1. NbCr2C2 (R-3m), +0.75% uniaxial strain along [1-100]: DFT-PBEsol computed VBM–CBM gap 0.00 eV
2. CoGa2Se4 (I-42m), -0.75% biaxial strain in the (001) plane: HISS computed VBM–CBM gap 2.83 eV
3. MoS3 (Pbcn): HISS (remark: doubtful: it relaxed to a cell whose proportions differ from the given one's by over 8%) computed VBM–CBM gap 2.62 eV
4. WTe3Se8 (R-3m), at 2 GPa: r²SCAN+SOC computed VBM–CBM gap 0.00 eV
5. VZn2Ga (P4/mmm): HSE12s+SOC computed VBM–CBM gap 0.00 eV
6. barium zinc tungstate (Ba2ZnWO6) (Fm-3m): LDA+SOC computed VBM–CBM gap 2.93 eV
7. Hf4GaAlN2 (P-6m2), on the lattice of Ti4GaAlN2: r²SCAN+SOC computed VBM–CBM gap 0.00 eV
8. WSTe (F-43m): DFT (LDA) computed VBM–CBM gap 0.00 eV
9. GaIn4As3P2 (R3m), at 2 GPa: DFT-HSE06 computed VBM–CBM gap 0.67 eV
10. HfGa5 (Cmmm), on the lattice of HfAl5: DFT-HSE06 computed VBM–CBM gap 0.00 eV
11. half-Heusler ZrPdSn, -1% biaxial strain in the (111) plane: DFT-HSE06 computed VBM–CBM gap 0.65 eV
12. Hf4ZnGaC2 (P-6m2): rVV10 computed VBM–CBM gap 0.00 eV
13. BeCd2ZnS4 (R3m), -2.4% uniaxial strain along [11-20]: DFT-HSE06 computed VBM–CBM gap 2.49 eV
14. BaCaMo4O8 (Amm2), +3.6% uniaxial strain along [001]: PBEsol+DMFT computed VBM–CBM gap 0.00 eV
15. RbSrBi (P4/nmm): DFT-HSE06 computed VBM–CBM gap 1.19 eV
16. MgAgPtZn (F-43m): N12-SX computed VBM–CBM gap 0.00 eV
17. SnGe (P-3m1), at 2 GPa: WC computed VBM–CBM gap 0.00 eV
18. RbCaSb (P4/nmm): DD-RSH-CAM computed VBM–CBM gap 2.36 eV
19. ScInAl2N4 (P-4m2), +2.4% biaxial strain in the (100) plane, other dimensions held: DFT (LDA) computed VBM–CBM gap 1.56 eV
20. BaPtZnAl2 (I4mm): r²SCAN+D3(BJ)-ATM computed VBM–CBM gap 0.00 eV
21. GaAlB2Sb4 (Pmm2): evGW0@r²SCAN computed VBM–CBM gap 0.48 eV
22. LuGaF6 (R-3): DFT-r2SCAN computed VBM–CBM gap 6.74 eV
23. ScAlN2 (P4/mmm), at 6 GPa: DFT-PBEsol computed VBM–CBM gap 0.52 eV
24. zirconium(IV) selenide (ZrSe2) (R-3m), +0.75% biaxial strain in the (0001) plane: HSEsol computed VBM–CBM gap 0.97 eV [expt.: unstrained ZrSe2 (P-3m1): band gap = 1.18 eV]
25. Ca2Cu2SiGe (P-6m2), on the lattice of Ca2Zn2SiGe: DFT (LDA) computed VBM–CBM gap 0.00 eV
26. tetragonal tungstic oxide (P4/ncc), -1.5% uniaxial strain along [110]: DFT-HSE06 computed VBM–CBM gap 2.40 eV [expt.: unstrained WO3 (phase not stated): band gap = 2.7 eV (indirect, approximate)]
27. CsGaSe2 (C2/c): GW (G0W0 from HSE06) computed VBM–CBM gap 4.41 eV
28. SrCaTe2 (R-3m): revTPSS computed VBM–CBM gap 1.70 eV
29. CsRbLu2O4 (P-6m2): HISS computed VBM–CBM gap 4.93 eV
30. ceria (cerium(IV) oxide), +1.5% uniaxial strain along [001]: M05 computed VBM–CBM gap 4.38 eV [expt.: unstrained CeO2 (Fm-3m): band gap = 3.2 eV (approximate value)]
31. LaTlSe2 (R-3m): M06-SX computed VBM–CBM gap 2.31 eV
32. GaAlInB2N5 (Cm), -1.6% biaxial strain in the (001) plane: DFT-HSE06 computed VBM–CBM gap 3.21 eV